Computed values

According to GGA-PBE, hexagonal BeCeSi in P6_3/mmc has a calculated band gap of 0.0 eV. At the r²SCAN level, Gd6CoTe2 in P-62m shows a bulk modulus of 56 GPa. At the r²SCAN level, hexagonal SrLa2O5 in P6_3/mmc shows a density of 5.67 g/cm³, an energy above competing phases of 111 meV/atom and a cohesive energy of 5.97 eV/atom. According to r2SCAN+D4, monoclinic disulfur dinitride in P2_1/c has a volume of 17 Å³/atom. According to HSE06, monoclinic CaBeC2O6 in C2 has a calculated least direct gap of 7.32 eV and a density of 2.03 g/cm³. According to DD-r2SCANH, rhombohedral Mg2LiNaF6 in R3 has a calculated band gap of 13.9 eV. According to r²SCAN, tetragonal Au2Ho3 in P4/mbm has a density of 12.06 g/cm³, an energy above competing phases of 49 meV/atom and a states at Fermi level of 1.08 per eV per atom. According to r²SCAN, YCo2P2 in I4/mmm has a shear modulus of 110 GPa and a Young's modulus of 268 GPa. At the HSE06 level, rhombohedral palladium(II) chloride in R-3m shows a calculated least direct gap of 2.50 eV. According to PBE0, orthorhombic Th3O4F4 in Cmmm has a calculated least direct gap of 6.36 eV and a density of 6.71 g/cm³. According to r2SCAN+D4, triclinic silver hexathiohypodiphosphate in P-1 has an energy above competing phases of 23 meV/atom. At the a learned potential, which relaxed it where DFT didn't level, rhombohedral LaK3Te6 in R-3c shows a volume, as a learned potential alone relaxes it of 38.35 Å³ per atom, a formation energy, as a learned potential alone relaxes it of -0.976 eV per atom and an energy above rivals, as a learned potential alone relaxes it of 126 meV per atom. According to r²SCAN, NiV2N2 in I4/mmm has a density of 6.56 g/cm³, an energy above competing phases of 175 meV/atom, a cohesive energy of 5.62 eV/atom and a states at Fermi level of 0.49 per eV per atom. At the r²SCAN level, Fe2InCrS6 in C2/c shows a volume of 20 Å³/atom. At the r²SCAN level, Mn6FeCuGe in Pmn21 shows a magnetic moment of 0.0 μB/atom. At the GGA-PBE level, orthorhombic CdK2O2 in Pbcn shows a formation energy of -1.1 eV/atom. In experiments on CrSbSe3 (Pnma), the band gap is 0.7 eV (polycrystal, resistivity against temperature). According to r2SCAN+rVV10, orthorhombic chromium antimony triselenide in Pnma has a calculated band gap of 0.9 eV. According to r2SCAN+rVV10, Ra3PtI4 in P63/m has a mass that the first step gives off as I of 9.2 %. According to r2SCAN+rVV10, Na2Si(BO3)2 in R-3m has a magnetic moment of 0.0 μB/atom. At the r²SCAN level, Co3O5(OH) in Pmn21 shows a largest atomic moment of 0.39 μB, a magnetisation of 0.30 T and a lead of parallel spins over the best other order of 30 meV per magnetic atom. At the r2SCAN+rVV10 level, Hg3MnS2F6 in P-3m1 shows a density of 6.55 g/cm³, an energy above competing phases of -1 meV/atom and a cohesive energy of 3.11 eV/atom. At the r²SCAN level, TiPd2 in Immm shows a density of 9.51 g/cm³, an energy above competing phases of -11 meV/atom, a cohesive energy of 4.94 eV/atom and a states at Fermi level of 0.46 per eV per atom. According to r²SCAN, BaCd2P2 in P63/mmc has a magnetic moment of 0.0 μB/atom. According to r2SCAN+U+rVV10, monoclinic TcVCl6 in P2/m has a density of 3.45 g/cm³, an energy above competing phases of 70 meV/atom and a states at Fermi level of 0.12 per eV per atom. At the HSE06 level, rhombohedral Al2BO3F3 in R32 shows a volume of 10 Å³/atom. At the r²SCAN level, cubic MoVBa2O6 in Fm-3m shows a formation energy of -2.8 eV/atom. According to r2SCAN+rVV10, BeTi2N3 in P2/m has a formation energy of -1.6 eV/atom. According to GGA-PBE, orthorhombic Ti3PO2 in Cmcm has a volume of 12 Å³/atom. According to r²SCAN, tetragonal ScBa3S4Cl in I4/mcm has a magnetic moment of 0.0 μB/atom. At the r2SCAN+U level, tetragonal CrNiKF6 in P4mm shows a density of 3.56 g/cm³ and an energy above competing phases of 62 meV/atom. According to r2SCAN+rVV10, orthorhombic Ca5Sb4 in Cmce has a volume of 30 Å³/atom. Measurements on PtAs2 (Pa-3) find a volume of 17.71 Å³/atom (diffraction). According to r2SCAN+rVV10, cubic platinum diarsenide in Pa-3 has a volume of 18 Å³/atom.